{"formula": "SnZrBa2O6", "sg": "Fm-3m, no. 225", "measured": "BaZr0.5Sn0.5O3 (alloy, Pm-3m): band gap = 4.2 eV (UV-vis diffuse reflectance at room temperature)", "xc": "HSE", "calculated E_gap [eV]": 5.85}
{"formula": "RuRbIO6", "sg": "Imma, no. 74", "xc": "r²SCAN", "energy relative to the most stable decomposition products [meV/atom]": 57}
{"formula": "U8C7As4", "sg": "P2/m, no. 10", "xc": "r²SCAN", "maximum atomic magnetic moment μ_max [μB]": 2.01, "saturation magnetization [T]": 0.00, "unsigned degree of spin polarisation at E_F [%]": 0.0, "energy advantage of parallel spin alignment over the best alternative arrangement [meV per magnetic atom]": -41}
{"formula": "Fe2CrCl6", "sg": "Pnnm", "xc": "a study of an altermagnet's splitting in HSE06 (with r2SCAN+U's k-mesh correction)", "remark": "from a coarse k-mesh", "HSE06-calculated average altermagnetic (AM) splitting of opposite-spin bands [eV]": 0.060}
{"formula": "Sr3FeRuO7", "sg": "I4mm", "xc": "r²SCAN", "ρ [g/cm^3]": 5.67, "energy relative to the most stable decomposition products [meV/atom]": 31, "cohesive energy [eV per atom]": 5.35, "DOS(E_F) [per eV per atom]": 0.18}
{"formula": "FeCo6Li13O20", "sg": "Cm, no. 8", "xc": "r2SCAN+U", "E_form [eV per atom]": -1.69}
{"formula": "high-cristobalite AlPO4", "measured": "AlPO4 (phase not stated): optical gap = 8.1 eV", "xc": "GGA-PBE", "calculated E_gap [eV]": 5.33}
{"formula": "SrLi2KAs2", "sg": "P-3m1, no. 164", "case": "spin-paired calculation", "xc": "r²SCAN", "bulk modulus K [GPa]": 26}